Compound	Symmetry	experimental value	Method	Average volume per atom [Å3/atom]
rock-salt potassium iodide	-	volume = 44.09 Å³/atom (diffraction)	DFT-PBE	46
ilmenite NiTiO3	R-3	volume = 10.08 Å³/atom (diffraction)	r2SCAN+D3	10